Simulation summary

With GAM, we obtain for Cr2Ru [Fd-3m, no. 227] (pressurized to 4.5 GPa) a DOS near EF (about ±0.2 eV) of 0.820 states/eV per atom.
Calculations on AsNS2Cl6 [Immm, no. 71] with HSE06+D3 yield a calculated Eg (direct) of 2.309 eV.
Calculations on Cd2HgZnS4 [Pm, no. 6] with r2SCAN yield a calculated bandgap energy of 1.17 eV.
Calculations on LiMgPdSn-type CrFeCoGe (biaxial ε∥ = -1.6%, (001) plane) with SCAN+rVV10 (remark: doubtful: the cells may be in different spin or electronic states, so their differences needn't come from the stated change) yield a net magnetic moment μ of 0.75 μ_B/atom. As measured, unstrained CrFeCoGe (F-43m) has a saturation moment per atom of 0.75 μB (polycrystal, 5 K, M(H) in a PPMS).
With PET-OMat-S (machine-learned potential), we obtain for Zr6GaP2 [P-62m, no. 189] (biaxial ε∥ = +3%, (0001) plane) a strain energy Es of 20.77 meV atom⁻¹ and a mean in-plane stress σ∥ (positive = tensile) of 5.702 GPa.
With DSH, we obtain for Si2SO3 [C2, no. 5] (C2 ordering, 38% unlike pairs) a calculated bandgap energy of 7.61 eV.
Calculations on ZrTi2V6 [C2/m, no. 12] with PBEsol (remark: without LO-TO splitting) yield an ω_max(Γ) of 249 1/cm.
Calculations on CrPt5 [P4/mmm, no. 123] with WC yield a net magnetic moment μ of 0.09 μ_B/atom.
With r2SCAN, we obtain for Hf2CAs [P63/mmc] a density ρ of 11.64 g/cm^3, a mean NN distance of 2.435 Å, a unit-cell edge length a of 3.448 Å, a cell length c of 12.30 Å and an average distance from the As site to its 6 nearest neighbors of 2.712 Å.
With MACE-MPA-0 (machine-learned potential), we obtain for La2Ni4ZnGa3 [P-4m2, no. 115] (under uniaxial strain of +1.2% in the [110] direction) an atomic volume of 17.8 Å³ per atom.
With HSE06, we obtain for Zn3STe2 [P3m1, no. 156] (under uniaxial strain of +0.5% in the [1-100] direction) a CBM effective mass of 0.18 m0.
Calculations on Sc4Hf2TlIn [P4/mmm, no. 123] (biaxial ε∥ = +1.5%, (001) plane) with PBEsol yield a DOS near EF (about ±0.4 eV) of 1.005 states/eV per atom, a strain energy Es of 2.623 meV atom⁻¹ and a mean in-plane stress σ∥ (positive = tensile) of 1.067 GPa.